Calculated properties

Crystal	Space group	System	Method	Remark	Calculated E_g^dir [eV]	lab value
Na2HOI	Pnma	-	B3LYP	-	4.910	-
In2AlN3	P-3m1	uniaxially strained by -2.4% along [11-20]	HSE06@PBE	-	1.830	-
BaSrTi2O6	P4/mmm	biaxially strained by -1.5% in the (001) plane	optB88-vdW	-	1.949	BaSrTi2O6 (alloy, Pm-3m): smallest direct gap 3.96 eV (film, optical transmittance)
Hf2SSe3	P3m1	+2% biaxial strain in the (0001) plane	HSE	-	2.036	unstrained Hf2SSe3 (alloy, P-3m1): band gap 1.35 eV (300 K, optical absorption edge)
Ga3AlIn2N6	P31m	uniaxially strained by +3% along [1-100]	GGA-PBEsol	-	1.104	-
BaZnAsF	P4/nmm	-	PBE+D3	-	0.257	-
Cd2Zn6SeS5Te2	Cmm2	biaxially strained by +1% in the (001) plane	GGA-PBE	-	0.870	-
In6P5As	C222	+2.4% biaxial strain parallel to (001), zero out-of-plane strain	GGA-PBEsol	doubtful: the gap is so narrow that the bands may be crossed or inverted	0.075	-
BaMn2Bi2	I4/mmm	biaxially strained by +3.6% in the (100) plane	GGA-PBE	doubtful: the gap is so narrow that the bands may be crossed or inverted	0.097	-
InAlAs2	P3m1	-	GGA-PBEsol	-	0.441	-
LiAsP3O10H	C2	-	HSEsol	-	5.899	-
Sr2PbZrO6	Fm-3m	-	HSE06@PBE	-	4.473	-
Pd3Nb2Se8	Pbam	-3.6% biaxial strain in the (010) plane	PBE0	-	1.380	-
SiGe5N8	Pm	under +1.5% shear between [010] and [001]	PBEsol+D3(BJ)	-	2.106	-
HgSiN2	I-42d	2.5 GPa	DFT-LDA	-	1.792	-
B3PAs2	Imm2	-	PBE0@PBE	-	3.243	-